Computed values

r²SCAN run on rhombohedral Co₃GeIrSi₃ [R3] finished: volume = 12 Å³/atom
PBE+D3(BJ) run on orthorhombic ordered W₀.₇₅Mo₀.₂₅S₂ [Pmm2], (010) biaxial strain, ε∥ = +1.6%, ε⊥ = 0 finished: calculated smallest direct gap = 1.465 eV; vs observed: W0.75Mo0.25S2 (alloy, P63/mmc): optical gap = 1.9 eV (1 layer, reflectance contrast at room temperature)
PBE+D3(BJ) run on trigonal aluminum antimonate [P3₂21] finished: mean electron mass = 0.48 m_e
GGA-PBE run on rhombohedral ordered PbS₀.₅Se₀.₂₅Te₀.₂₅ [R3m], -2% equibiaxial strain in (0001) finished: calculated band gap = 0.3 eV
GGA-PBEsol run on hexagonal BeHgS₂ [P6₃mc] finished: elastic constant C33 = 181.7 GPa, elastic constant C44 = 27.51 GPa, Poisson's ratio (Hill average) = 0.318, longitudinal speed of sound in a polycrystal = 4.283 km/s, transverse speed of sound in a polycrystal = 2.215 km/s, elastic Debye temperature = 275.6 K
revTPSS run on tetragonal HfO₆SnSr₂ [I4/m] (remark: doubtful) finished: hole mass (harmonic mean over directions) = 1.964 m_e
PBE+U run on rutile magnesium fluoride [P4₂/mnm] finished: static permittivity = 5; vs observed: static permittivity = 5.1 (hundreds of MHz to tens of GHz)
HSE06@PBE run on ordered Sb₂S₁.₅Se₀.₅Te, two-dimensional structure, -2.4% in-plane uniaxial strain perpendicular to the shortest lattice vector finished: calculated smallest direct gap = 1.278 eV
GGA-PBEsol run on Ba3B2As4 [P212121], at 4 GPa finished: volume = 27 Å³/atom
GGA-PBE run on LiCuPbN2 [P-4m2] finished: shear modulus (Hill average) = 36.31 GPa, Young's modulus (Hill average) = 95.50 GPa, elastic constant C11 = 150.9 GPa, elastic constant C12 = 91.37 GPa, elastic constant C13 = 45.52 GPa, elastic constant C33 = 124.9 GPa
rev-vdW-DF2 run on orthorhombic AsRuSb [Pmn2₁] finished: shear modulus (Hill average) = 87.16 GPa, Young's modulus (Hill average) = 212.9 GPa, Poisson's ratio (Hill average) = 0.221, longitudinal speed of sound in a polycrystal = 5.411 km/s, transverse speed of sound in a polycrystal = 3.237 km/s, elastic Debye temperature = 394.1 K
GGA-PBEsol run on trigonal ordered Si₀.₅Ge₀.₅ [P3m1], pressurized to 1 GPa finished: calculated band gap = 0.2 eV; vs observed: Si0.5Ge0.5 (alloy, amorphous): optical gap = 1.43 eV (film, hydrogenated a-Si,Ge:H, about 50 at.% Ge, magnetron sputtered, Tauc plot)